| compound | symmetry | system | method | remark | V/N [Å³/atom] | measured |
|---|---|---|---|---|---|---|
| ordered Cs₀.₂₅Rb₀.₇₅GdS₂ | R3̄m, #166 | - | r2SCAN meta-GGA | - | 28.6 | - |
| MnSnCl6 | P312 | - | WC | not the ground state | 22.8 | - |
| CoPd5 | R32 | - | DFT-LDA | - | 13.7 | - |
| TaW₂AlC₂ | P6₃/mmc, #194 | - | PET-OMat-S (machine-learned potential) | - | 12.7 | - |
| Sc₃Ga₂Al₃P₈ | Cmm2, #35 | - | r2SCAN meta-GGA | - | 22.5 | - |
| C₃H₅AuClN | P2₁/m, #11 | at 1 GPa | MACE-MPA-0+D3(BJ) (machine-learned potential) | - | 12.2 | - |
| K₂PbSnGeTe₄ | Cm, #8 | - | PET-MAD-S 1.6 (machine-learned potential) | - | 35.0 | - |
| Pd5Cu3 | P63/mcm | - | r2SCAN meta-GGA | - | 14.1 | - |
| V₅Pd | P4/mmm, #123 | +0.8% equibiaxial strain in (001) | r2SCAN meta-GGA | - | 13.7 | - |
| Zr₆IrSb₂ | P6̄2m, #189 | - | MACE-MPA-0 (machine-learned potential) | - | 21.7 | - |
| cubic AlP | - | - | GFN1-xTB (tight binding) | - | 21.5 | - |
| PbRu₂S₆ | P3̄1m, #162 | - | DFT (PBEsol) | - | 18.2 | - |
| CaGe₂O₅ | P1̄, #2 | - | PET-MAD-S 1.6 (machine-learned potential) | - | 11.4 | volume = 11.35 Å³/atom (diffraction) |
| BaCu₂SnGe | I4mm, #107 | - | DFT (PBEsol) | - | 21.2 | - |
| Ba₆Cr₃O₁₄ | P3, #143 | - | DFT (PBEsol) | - | 16.6 | - |
| L12 UAl₃ | - | +0.75% uniaxial strain parallel to [001] | HSE06 hybrid DFT | not the ground state | 20.0 | unstrained UAl3 (Pm-3m): volume = 19.23 Å³/atom (diffraction) |